Mg3PAs (space group Pmm2), +1.5% equibiaxial strain in (010) | PBEsol | computed smallest direct gap: 1.172 eV
InB2AlP4 (space group Amm2), +1% axial strain in the [001] direction | HSE06@PBE (remark: doubtful: the step to a band edge, which was taken from another method's bands, may not hold here) | computed smallest direct gap: 1.137 eV
Zn2STe (space group P3m1), -2.25% uniaxial strain along [1-100] | HSE06@PBE | computed smallest direct gap: 0.938 eV
AlB2N3 (space group Amm2) | rev-vdW-DF2 | computed smallest direct gap: 2.446 eV
zinc-blende CdTe (space group F-43m), -3% biaxial strain in the (001) plane, other dimensions held | WC | computed smallest direct gap: 0.759 eV; vs experimental value: unstrained CdTe (zinc blende, F-43m): band gap 1.5 eV
BaSrTi2O6 (space group Pm) | HSE06 | computed smallest direct gap: 3.724 eV; vs experimental value: BaSrTi2O6 (alloy, Pm-3m): smallest direct gap 3.96 eV (film, optical transmittance)
Cu2InAlO4 (space group C2/m), -1% equibiaxial strain in (001) | HSE06 | computed smallest direct gap: 2.720 eV
Sr2ZrTiO6 (space group I4/m), +1% axial strain in the [001] direction | r2SCAN+D3(BJ)-ATM | computed smallest direct gap: 3.132 eV
GeSi3 (space group P-4m2) | PBE0@PBE | computed smallest direct gap: 1.791 eV
SnGe2Si3N8 (space group Pm), +2% axial strain in the [001] direction | HSE06@PBE | computed smallest direct gap: 3.635 eV
Li6NCl3 (space group I4/m), in the Li6NBr3 lattice | RPBE | computed smallest direct gap: 2.421 eV
B1 MgO | PBE+SOC | computed smallest direct gap: 4.849 eV; vs experimental value: band gap 7.83 eV (rock salt)
columbite TiO2, +1.6% axial strain in the [001] direction | HSE06 | computed smallest direct gap: 3.975 eV; vs experimental value: unstrained TiO2 (anatase, I41/amd): smallest direct gap 3.5 eV
GeSb2Te4, sheet | rev-vdW-DF2 | computed smallest direct gap: 0.581 eV
W3MoSe8 (space group Imm2), -4.5% equibiaxial strain in (010) | PBE+D3(BJ) | computed smallest direct gap: 0.921 eV
orthorhombic SiS2 (space group Ibam), P = 2 GPa | PBE+D3(BJ) | computed smallest direct gap: 2.871 eV